First-principles data

crystal	space group	system	measured	theory	remark	result
P$_4$N$_4$Br$_8$	I-4, No. 82	-	-	r2SCAN+rVV10	without LO-TO splitting	ω$_{max}$(Γ) 1222 cm-1
FeCrO3	P21/c	-	-	r2SCAN+U	-	net spin moment 0.00 μ_B/atom
B$_2$O$_3$	R-3c, No. 167	-	B2O3 (hexagonal, P3121): formation enthalpy = -1273.5 kJ/mol (298 K)	GGA-PBE	-	formation energy -1.53 eV per atom
zircon-type YCrO$_4$	-	transition: Curie	Curie temperature = 9.2 K (by magnetic susceptibility)	r2SCAN+U fit to orders, Monte Carlo	-	T$_C$ from J$_{ij}$ fitted to energies of spin configurations 42 K
Cs$_2$KVF$_6$	I4/mmm, No. 139	-	-	GGA-PBE	-	calculated E$_g$ 0.23 eV
ScCrF5	Pmma	-	-	r2SCAN+U+rVV10	-	atomic volume 13.7 A^3/atom
BaSiB$_2$O$_6$	P2$_1$/c, No. 14	-	-	r²SCAN	-	formation energy -2.88 eV per atom
potassium palladium iodide K2PdI6	No. 87	-	-	HSE	-	calculated E$_g$ 0.80 eV
BiBr3	P63/mmc	-	-	r2SCAN+D4	-	net spin moment 0.00 μ_B/atom
Li3FeF6	C2/m	-	-	r²SCAN	-	calculated E$_g$ 2.70 eV
LuTl$_3$	Pm-3m, No. 221	-	-	r²SCAN	-	net spin moment 0.00 μ_B/atom
CeYB8	Cmmm	-	-	r²SCAN	-	atomic volume 10.3 A^3/atom
CrVO4-type GaPO4	Cmcm	-	GaPO4 (P3121): band gap = 7.1 eV; GaPO4 (trigonal (quartz form), P3121): density = 3.54 g/cm³ (X-ray density)	r2SCAN0	-	calculated direct band gap 7.07 eV; density 4.51 g cm⁻³; decomposition energy ΔE$_d$ (compound minus competing phases) 35 meV/atom
Y$_2$HfO$_4$Cl$_2$	I4/mmm, No. 139	-	-	r2SCAN+D4	-	atomic volume 15.3 A^3/atom
VOF2	Cc	-	-	r2SCAN+U+rVV10	-	calculated direct band gap 1.92 eV
monoclinic RbTaO3	C2/m	-	-	GGA-PBE	-	formation energy -2.62 eV per atom